| crystal | space group | system | observed | functional | result |
|---|---|---|---|---|---|
| Mo4Si2CN | P-3m1, no. 164 | at the lattice parameters of Ti4Si2CN | - | r2SCAN-L | electronic density of states near the Fermi level (within about 0.2 eV) 0.860 states/eV per atom |
| Si3C2 | Cm, no. 8 | - | - | PBEsol | electronic density of states near the Fermi level (within about 0.2 eV) 0.145 states/eV per atom |
| Ti4SiC2As | P-6m2, no. 187 | - | - | vdW-DF2 | electronic density of states near the Fermi level (within about 0.2 eV) 0.530 states/eV per atom |
| FeB | Cmcm | - | FeB (Pnma): ordered moment = 1.1 μB (for Fe, 4 K, magnetisation) | r2SCAN | electronic density of states near the Fermi level (within about 0.2 eV) 0.469 states/eV per atom; mean carrier speed at the Fermi energy 3.872 10⁵ m/s; spin polarization around the Fermi energy -48.77 %; maximum atom-resolved spin moment 2.052 μB |
| Mg2ZrIn | P4/mmm, no. 123 | - | - | r2SCAN | electronic density of states near the Fermi level (within about 0.2 eV) 0.517 states/eV per atom |
| Zr2Mo | C2/m, no. 12 | at the lattice parameters of Ti2Mo | - | vdW-DF-cx | electronic density of states near the Fermi level (within about 0.2 eV) 1.157 states/eV per atom; mean carrier speed at the Fermi energy 4.561 10⁵ m/s |
| W4AlGe | I422, no. 97 | - | - | r2SCAN+SOC | electronic density of states near the Fermi level (within about 0.2 eV) 0.602 states/eV per atom |
| Ru3As2 | P-3m1, no. 164 | at the lattice parameters of Ru3P2 | - | LDA | electronic density of states near the Fermi level (within about 0.2 eV) 0.514 states/eV per atom |